With DFT (PBE), we obtain for a substitutional Al impurity at the Si site (site 4 of 4) in Zr₃Si₅C₈ (space group P-4) (1 of 10 replaced) (remark: doubtful: it includes the strain energy of another functional's geometry) an energy of substitution of 0.85 eV. Calculations on a neutral Se vacancy defect in a sheet of Sb₂Se₂Te (relative to the pure elements, supercell of 35 atoms) with SevenNet-l3i5 (machine-learned potential) yield a defect formation energy of 0.66 eV. Calculations on the (110) face of blue gold (AuIn₂) (9.2 Å thick) with DFT (r2SCAN) yield a WF of 4.30 eV. With DFT (r2SCAN), we obtain for ThIrGa (space group P31m) a lattice parameter a of 7.224 angstrom and a lattice parameter c of 4.091 angstrom. Calculations on a neutral P vacancy defect (site 3 of 5) in InGa₃AlP₅ (space group R3m) (relative to the pure elements, supercell of 40 atoms) with r2SCAN+D3(BJ)-ATM (remark: doubtful: it includes the strain energy of another functional's geometry) yield a defect formation energy of 4.43 eV. With PBE0, we obtain for In₅Ga₃Te₂Se₂S₄ (space group P3m1) a calculated bandgap energy of 1.22 eV. Calculations on a substitutional Al impurity at the Sn site in SnC₇ (space group P-43m) (1 of 4 replaced) with r2SCAN+D3(BJ) yield a calculated largest E_g near the Fermi energy of 1.668 eV and a calculated energy of the lowest unoccupied state relative to the highest occupied state of 0.000 eV. Calculations on reidite (ZrSiO4) (space group I41/a) with HSE06@PBE yield a calculated largest E_g near the Fermi energy of 6.340 eV and a calculated energy of the lowest unoccupied state relative to the highest occupied state of 6.340 eV. Measurements on ZrSiO4 (phase not stated) find a band gap of 6.5 eV (approximate). With PBE+D3(BJ), we obtain for the In₂GaAs₃ (100) surface (space group I-4m2) (6.3 Å thick) (remark: doubtful: it includes the strain energy of another functional's geometry) a surface formation energy of 0.72 J/m². With DFT (PBE), we obtain for a neutral Si vacancy defect in SiGe₅ (space group I-4m2) (supercell size: 30 atoms, chemical potential limit: Ge-rich) (remark: doubtful: it includes the strain energy of another functional's geometry) a defect formation energy of 2.10 eV. With AM05, we obtain for the RuO₂ (100) surface (space group P4₂/mnm) (6.7 Å thick) a DOS near E_F (about ±0.2 eV) of 0.694 states/eV per atom. Calculations on HfZrGa (space group Ima2) with DFT (PBEsol) yield a DOS near E_F (about ±0.4 eV) of 0.955 states/eV per atom and an E_mix (ref. Zr₂Ga and Hf₂Ga, both I4/mcm) of 2.675 meV per atom. Calculations on the Cs₂AuCuO₂ (010) surface (space group C2/m) (8.7 Å thick) with DFT (PBEsol) yield an electron affinity of 1.69 eV. With MEAM (force field), we obtain for the Mn (111) surface (space group Fm-3m) (10.1 Å thick) a surface formation energy of 1.33 J/m². With SevenNet-0 (machine-learned potential), we obtain for a substitutional Lu impurity at the Na site (next to 4 Hg and 4 Na) in Na₃Hg (space group I4/mmm) (1 of 24 replaced) an energy of substitution of 0.67 eV. With DFT (PBE), we obtain for a neutral native Sc interstitial in ScAu₃ (space group P6₃/mmc) (24-atom supercell) a maximum host-atom displacement Δr_max of 3.805 angstrom. Calculations on Pb₂CdHg₃Se₂Te₄ (space group Cm) with DFT (r2SCAN) yield an electron effective mass of 0.24 m₀. With DFT (PBE), we obtain for the TiGeSi (110) surface (space group F222) (6.3 Å thick) (remark: doubtful: it includes the strain energy of another functional's geometry) a surface formation energy of 1.61 J/m². Calculations on a (001) film of SrS (thickness ≈ 9 Å, Ca substituted for the outermost Sr) with DFT (LDA) yield a valence band maximum below the vacuum level of 5.26 eV. With PBE+D3(BJ), we obtain for the CuPt-ordered In₂AsSb (11-20) surface (8.9 Å thick) an electron affinity of 3.76 eV. With DFT (PBE), we obtain for the CsCl-type LiPb (110) surface (22.7 Å thick) a surface formation energy of 0.48 J/m². With RPBE, we obtain for the (11-20) surface of B2AsSb (space group R3m) (8.9 Å film) an electron affinity of 4.26 eV. With r2SCAN+rVV10, we obtain for the (010) surface of AgGaSSe (space group Cc) (12.3 Å film) a valence band maximum below the vacuum level of 5.98 eV. Calculations on NiO (space group R-3m) with AM05 yield a calculated largest E_g near the Fermi energy of 0.529 eV and a calculated energy of the lowest unoccupied state relative to the highest occupied state of 0.529 eV. In experiments on NiO (R-3m), the band gap is 3.5 eV (4 K, optical reflectivity).